Formula  Space group  System  Functional  Remark  Result  experimental value
monoclinic Gd2O3  C2/m  Sc substituting for Gd (site 1 of 3), 8.33% Sc  r²SCAN  -  total spin magnetic moment of the cell 77 Bohr magnetons; largest local spin magnetic moment μ_spin 6.753 Bohr magnetons  -
Sc5Ru4Au  P4/mmm, No. 123  -  LDA  -  density of states N(E) averaged over approximately EF ± 0.2 eV 0.590 states/eV per atom  -
cubic Rb3Bi  Fm-3m  (110) surface, 9.5 Å film  HSE  -  surface energy σ 0.2 J m-2  -
Fe5Ge3  P63/mcm, No. 193  In incorporated on the Ge sublattice, 1 in 12  optB86b-vdW  doubtful  total spin magnetic moment of the cell 36.29 Bohr magnetons  -
Cu2CrSe4  I-42m, No. 121  two-dimensional crystal, 3 layers  HLE17  -  E_vac − E_CBM 6.4 eV  -
ZrTaSi  -  (001) film, about 7 Å thick (on the ordered crystal's own axes), with Nb for the outermost Zr  r²SCAN  -  work function 3.8 eV  -
HfTiSb  P4/nmm, No. 129  neutral Hf monovacancy, 24-atom cell, from the pure elements  MACE-MPA-0 (machine-learned potential)  -  formation energy E_f 1.4 eV  -
K2HgGeSe4  I-42m  (100) surface, 15.9 Å film  LDA  doubtful: it includes the strain energy of another functional's geometry  surface energy σ 0.3 J m-2  -
MoRh4Pt4  I4/mmm, No. 139  (100) surface plane, 12.2 Å film  HSE  -  density of states N(E) averaged over approximately EF ± 0.2 eV 0.752 states/eV per atom  -
NiCu7Zn4  P-1, No. 2  neutral Cu monovacancy (next to 6 Cu and 6 Zn), 24-atom cell, from the pure elements  PET-OMat-S (machine-learned potential)  -  formation energy E_f 0.7 eV  -
SrBi2Al2O7  R32, No. 155  Pb incorporated on the Bi sublattice, 1 in 8  HSE  -  cell parameter a 5.452 Å; unit cell dimension c 23.49 Å; mean dopant–neighbour distance over the 3 closest atoms 2.088 Å; lattice volume change on a per-atom basis 0.552 %  -
BaMgAg  I4/mmm, No. 139  (100) surface plane, 11.8 Å film  r²SCAN  -  mean nearest-neighbour distance 3.057 Å; slab thickness d between the centres of the outermost atoms 9.559 Å; min. internuclear distance 2.774 Å  -
Ta5Nb4  Fmmm, No. 69  -  GGA-PBEsol  -  density of states N(E) averaged over approximately EF ± 0.4 eV 1.347 states/eV per atom  -
Hf2Ti3Ge4  P21/c, No. 14  (010) surface plane, 13.7 Å film  GGA-PBEsol  -  surface energy σ 2.3 J m-2  -
Y2Pt2Bi  P4/mbm  -  HSE  doubtful  density of states N(E) averaged over approximately EF ± 0.4 eV 0.320 states/eV per atom  -
Ca2Au3Zn6  P-62m, No. 189  (10-10) surface plane, 6.6 Å film  r²SCAN  doubtful  density of states N(E) averaged over approximately EF ± 0.2 eV 0.392 states/eV per atom  -
Sr6MgAg  I4/mmm, No. 139  -  MACE-MPA-0 (machine-learned potential)  -  Voigt–Reuss–Hill shear modulus 8.42 GPa; VRH Young's modulus 21.29 GPa; elastic tensor component C11 21.23 GPa; elastic tensor component C12 11.65 GPa; elastic tensor component C13 11.48 GPa; elastic tensor component C33 24.34 GPa  -
Ti3MoRuCo  P4mm, No. 99  vanadium incorporated on the Mo sublattice, 1 in 4  r²SCAN  -  cell parameter a 3.053 Å; unit cell dimension c 9.203 Å; mean dopant–neighbour distance over the 8 closest atoms 2.684 Å; lattice volume change on a per-atom basis -0.472 %  -
GaAlAsSb  Pmc21  -  PET-OMat-S (machine-learned potential)  -  Voigt–Reuss–Hill shear modulus 31.96 GPa; VRH Young's modulus 79.94 GPa; Poisson's ratio (Hill) 0.251; Vickers hardness predicted by an empirical model 4.825 GPa; polycrystalline P-wave velocity 4.599 km s⁻¹; transverse sound velocity vt of the polycrystalline aggregate 2.653 km s⁻¹  -
MgAcReO6  P312  (11-20) surface, 5.2 Å film  GGA-PBEsol  -  ionization potential (IP) 6.3 eV  -
Cs2Al2P2S  C2/m, No. 12  (010) surface plane, 4.0 Å film  r2SCAN+SOC  -  surface energy σ 0.4 J m-2  -
Ba2SrCa  R3m, No. 160  (11-20) surface plane, 4.2 Å film  r2SCAN+SOC  doubtful: the cells may differ in a second way, such as a distortion that only some of them made, so their differences needn't come from the stated change  density of states N(E) averaged over approximately EF ± 0.2 eV 2.054 states/eV per atom  -
Pd5ZnSe  P4/mmm  Cl substituting for Se, 1 in 4  GGA-PBEsol  -  density of states N(E) averaged over approximately EF ± 0.4 eV 0.419 states/eV per atom  -
tetragonal sodium thioantimonate  -  neutral Sb monovacancy, 32-atom cell  PBEsol+SOC  -  total spin magnetic moment of the cell 2.998 Bohr magnetons; largest local spin magnetic moment μ_spin 0.379 Bohr magnetons; magnitude of the largest atomic orbital magnetic moment 0.002 Bohr magnetons  -
D03 Fe3Ge  -  -  r²SCAN  -  density of states N(E) averaged over approximately EF ± 0.2 eV 0.698 states/eV per atom; Fermi velocity averaged over the Fermi surface 4.017 10⁵ m/s; near-EF spin polarization -43.29 %; largest local spin magnetic moment μ_spin 2.608 Bohr magnetons  Fe3Ge (Pm-3m): ordered moment = 2.2 μB (for Fe, by magnetisation measurements)
Ti3VMoC5  Cm, No. 8  -  r²SCAN  -  atomic volume 10 Å³ per atom  -
IrNi2Ge2Si  P4mm  -  r²SCAN  -  cell parameter a 3.765 Å; unit cell dimension c 5.785 Å; calculated density 9.779 g/cc; mean nearest-neighbour distance 2.356 Å; mean bond length at the Ir site for 9-fold coordination 2.618 Å  -
CsNaHgTe2  I-4m2, No. 119  -  HISS+SOC  -  calculated minimum direct band gap 1.127 eV  -
MgZn7S7Te  P1, No. 1  In incorporated on the Zn sublattice (site 3 of 7), 1 in 14  r²SCAN  -  cell parameter a 3.905 Å; cell length b 7.638 Å; unit cell dimension c 12.10 Å; mean dopant–neighbour distance over the 4 closest atoms 2.698 Å; lattice volume change on a per-atom basis 2.257 %  -
VHf2TaC4  R-3m  neutral V vacancy, 32-atom cell  HSE  -  density of states N(E) averaged over approximately EF ± 0.4 eV 0.208 states/eV per atom  -
In2TeS  Pmn21, No. 31  neutral antisite S on the In sublattice (next to 1 In, 1 S and 2 Te), 32-atom cell, from the pure elements  WC  doubtful: it includes the strain energy of another functional's geometry  formation energy E_f 1.7 eV  -
CdI2-type titanium ditelluride  -  -  HISS  -  density of states N(E) averaged over approximately EF ± 0.4 eV 0.238 states/eV per atom  -